Calculated properties

C₂GeSi₃ [I4̄m2] by HSE06 hybrid DFT → mean atomic volume 13.2 Å³ per atom
Ga₉Mo₂Ti [Fmmm] by HSEsol → mean atomic volume 14.6 Å³ per atom
SiZn₂ [Fm3̄m] by DFT (PBEsol) → mean atomic volume 16.4 Å³ per atom
Cu₂LaNi₃ [P6/mmm], biaxially strained by +2.4% in the (0001) plane by HISS → mean atomic volume 15.1 Å³ per atom
HfTiSi [P4/nmm], +0.8% uniaxial strain along [110] by r2SCAN meta-GGA → mean atomic volume 17.2 Å³ per atom
ClFRb [I4/mmm] by DFT (PBEsol) → mean atomic volume 24.3 Å³ per atom
C₂Ge₃Sn [Cm] by DFT-LDA → mean atomic volume 15.7 Å³ per atom
InO₂Rb [R3̄m], uniaxial [0001] strain of +1.5% by SevenNet-0 (machine-learned potential) → mean atomic volume 16.4 Å³ per atom
AlBr₆RbZn [P312] by DFT (PBEsol) → mean atomic volume 32.2 Å³ per atom
HgS₄Zn₃ [P3m1] by PET-OMAD-S (machine-learned potential) → mean atomic volume 20.6 Å³ per atom
LiAuH2 [R-3m] by PBEsol0 → mean atomic volume 10.3 Å³ per atom
CuIrMg₄ [I422] by DFT (PBEsol) → mean atomic volume 17.9 Å³ per atom
NbP [R3m] by PET-OMat-S (machine-learned potential) → mean atomic volume 16.3 Å³ per atom
AlGaP₂ [Pmm2] by r2SCAN+D4 → mean atomic volume 20.2 Å³ per atom
Hf₃O₈Si [P4̄3m] by DFT (PBEsol) → mean atomic volume 10.2 Å³ per atom
hcp Ag [P63/mmc] by mBEEF → mean atomic volume 17.5 Å³ per atom; vs experiment: volume 17.81 Å³/atom (diffraction)